## Sc$_2$ZnAl$_3$ (space group R$\bar{3}$m, no. 166)
SCAN+rVV10 results
average volume per atom: 17.4 Å³ per atom

## B$_4$PAsSb$_2$ (space group Pmm2, no. 25)
PET-MAD-S 1.6 (machine-learned potential) results
average volume per atom: 15.2 Å³ per atom

## SnTe (space group P6$_3$/mmc, no. 194)
HSE results
average volume per atom: 32.8 Å³ per atom
experiment: SnTe (Fm-3m): volume = 31.11 Å³/atom (diffraction)

## WTi$_2$C$_2$Si (space group P6$_3$/mmc, no. 194)
HSE results
average volume per atom: 11.8 Å³ per atom

## CsAcTeSe (space group R3m, no. 160)
r²SCAN results
average volume per atom: 42.8 Å³ per atom

## In4Al2As3Sb3 (space group P3m1)
r²SCAN results
average volume per atom: 29.8 Å³ per atom

## Ba2FeO2F2 (space group I4/mmm)
HSE results
average volume per atom: 17.3 Å³ per atom

## MgCdZnO$_3$ (space group P3m1, no. 156)
PBEsol+D3 results
average volume per atom: 13.2 Å³ per atom

## Ga$_2$AlPBi$_2$ (space group Imm2, no. 44)
r²SCAN results
average volume per atom: 27.7 Å³ per atom

## Ta$_2$TiCo$_9$ (space group P$\bar{3}$m1, no. 164), (0001) plane strained biaxially by +1.5%
PET-MAD-S 1.6 (machine-learned potential) results
average volume per atom: 11.7 Å³ per atom

## TaMnIrAl (space group F$\bar{4}$3m, no. 216), [111] axis strained uniaxially by +1.5%
GGA-PBEsol results
average volume per atom: 14.0 Å³ per atom

## Ti$_4$N$_3$ (space group Cmmm, no. 65)
GGA-PBEsol results
average volume per atom: 10.5 Å³ per atom